r2SCAN meta-GGA predicts that δ-Pd₂Al₃ (space group P3̄m1) (+1% equibiaxial strain in (112̄0)) has an out-of-plane strain ε⊥ for the (112̄0) orientation of -0.799 %.

r2SCAN meta-GGA gives HfTaNb2Ge2 (space group I4mm) an electronic DOS in a window of about ±0.2 eV centered on the Fermi energy of 0.345 states/eV per atom.

HSE06 hybrid DFT gives ScAl₃N₄ (space group Amm2) (-1% equibiaxial strain in (010)) a calculated lowest direct band-gap energy E_dir of 4.406 eV.

PET-OMat-S (machine-learned potential) predicts that BeGeP₂ (space group I4̄2d) (remark: without LO-TO splitting) has a highest-frequency Γ mode without LO–TO splitting of 600 cm-1.

GGA-PBEsol predicts that SrPd2In5 (space group Immm) has a ΔEf of -0.5 eV/atom.

r2SCAN meta-GGA gives Ta3RuVN5 (space group P3m1) a theoretical density of 12.30 g/cm³, an average nearest-neighbour interatomic distance of 2.144 Å, an a-axis length of 2.907 Å, a unit-cell parameter c of 14.11 Å and a mean Ru-site bond distance (CN = 6) of 2.316 Å.

DFT-LDA gives CaYIr₂Rh₂ (space group Imm2) (remark: doubtful: it includes the strain energy of another functional's geometry) an alloy formation enthalpy from the F4̄3m parent compounds CaYIr₄ and CaYRh₄ of -9.760 meV/atom.

TM predicts that FeB-type MnB (space group Pnma) has a total magnetic moment per atom of 1.0 μ_B/atom. As measured, it has a saturation moment per atom of 0.96 μB.

MS0 predicts that CsKH₂I₄ (space group I422) has a cell volume per atom of 40 Å3/atom.

GGA-PBEsol gives zinc-blende CdO (P = 3 GPa) (remark: without LO-TO splitting) a highest-frequency Γ mode without LO–TO splitting of 356 cm-1. When CdO (rocksalt, Fm-3m) at ambient pressure is measured, the highest zone-centre phonon is 262 cm⁻¹ (infrared measurements).

GGA-PBEsol gives La₂CrMoO₈ (space group C2) (under uniaxial strain of +2% in the [001] direction) (remark: doubtful) an a-axis length of 7.340 Å and a lattice parameter b of 11.61 Å.

AM05 predicts that Ra₃Sr₂CaSe₃Te₃ (space group Cm) has a ΔEf of -1.8 eV/atom.

HSE06 hybrid DFT predicts that Ti₂Nb₂N₃ (space group I4/mmm) (remark: without LO-TO splitting) has a highest-frequency Γ mode without LO–TO splitting of 618 cm-1.

HSE06 hybrid DFT predicts that BaCrNiAs₂ (space group I4̄m2) (P = 12 GPa) (remark: doubtful) has a total magnetic moment per atom of 0.4 μ_B/atom.

r2SCAN meta-GGA predicts that beta1-Mg₃Nd has a total magnetic moment per atom of 0.9 μ_B/atom.

PET-MAD-S 1.6 (machine-learned potential) gives SnSi₆C (space group P3m1) a ΔEf of 0.4 eV/atom.

r2SCAN meta-GGA gives TlPS2Se2 (space group C2) a ΔEf of -0.2 eV/atom.

r2SCAN meta-GGA predicts that HfSnO₄ (space group Cmmm) (P = 5 GPa) has a cell volume per atom of 12 Å3/atom.

PET-OMat-S (machine-learned potential) predicts that B₂CSe (space group I4̄2d) (in the unit cell of B₂CS) has a softest optical mode frequency at q = 0 (negative if unstable) of 270.5 cm-1.

r2SCAN meta-GGA gives Ba₃Hf₂O₇ (space group I4/mmm) (-0.75% equibiaxial strain in (100)) a softest optical mode frequency at q = 0 (negative if unstable) of 64.57 cm-1, an orientationally averaged electronic relative permittivity εr,∞ of 4.174 and a direction-averaged n(0) of 2.043.

GGA-PBEsol gives wurtzite BAs (space group P6₃mc) (+0.5% equibiaxial strain in (101̄0)) (remark: without LO-TO splitting) a highest-frequency Γ mode without LO–TO splitting of 692 cm-1. Experimentally, unstrained BAs (zinc blende, F-43m) has a highest zone-centre phonon of 698 cm⁻¹ (single crystal, 294 K, Raman spectroscopy).

GGA-PBEsol gives MnFeCo₂Ni₈ (space group Fmm2) a ΔEf of 0.0 eV/atom.

r2SCAN meta-GGA predicts that Cd₄SSe₂Te (space group Amm2) has a cell volume per atom of 29 Å3/atom.

HISS predicts that In₂Ga₂STe₃ (space group P3m1) (-1.5% equibiaxial strain in (0001)) has a calculated Eg of 1.5 eV.

HSE06 hybrid DFT predicts that delafossite CuScO₂ (space group R3̄m) (remark: doubtful: the cell isn't fully relaxed) has a cell volume per atom of 13 Å3/atom. Experimentally, it has a volume of 12.75 Å³/atom (diffraction).

vdW-DF3-opt1 predicts that NaClF₆ (space group R3̄) has a harmonic average of the effective mass of holes over crystal directions of 1.929 m0.

r2SCAN+D3(BJ)-ATM predicts that Zr₂SSeTe₂ (space group P3m1) has a ΔEf of -1.4 eV/atom.

GGA-PBEsol predicts that anatase-type ZrO₂ (+2.4% (110) biaxial strain, out-of-plane dimension fixed) has an elastic strain energy of 17.74 meV/atom and an average in-plane stress (σxx + σyy)/2 (tensile > 0) of 8.357 GPa.

GGA-PBEsol predicts that Mo6IrAl (space group Pm-3) has a softest optical mode frequency at q = 0 (negative if unstable) of 121.4 cm-1, an electron-phonon coupling strength λ of 0.916 and an electron mean free path (EMFP) at 300 K of 2.044 nm.

GGA-PBEsol gives Mn₂AlSi (space group I4mm) an elastic tensor component C13 of 116.4 GPa, an elastic tensor component C33 of 363.2 GPa, an elastic tensor component C44 of 74.24 GPa, a ν_VRH of 0.264, a longitudinal acoustic velocity (polycrystalline average) of 7.656 km/s and a polycrystalline shear wave velocity of 4.334 km/s.

PET-OMAD-S+D3(BJ) (machine-learned potential) predicts that Zn2Hg3Te5 (space group I-4m2) has a ΔEf of -0.1 eV/atom.

r2SCAN meta-GGA gives orthorhombic InVO₄ ([010]–[001] shear strain: +2.25%) (remark: without LO-TO splitting) a highest-frequency Γ mode without LO–TO splitting of 943 cm-1. Experimentally, unstrained InVO4 (Cmcm) has a highest zone-centre phonon of 918 cm⁻¹ (Raman).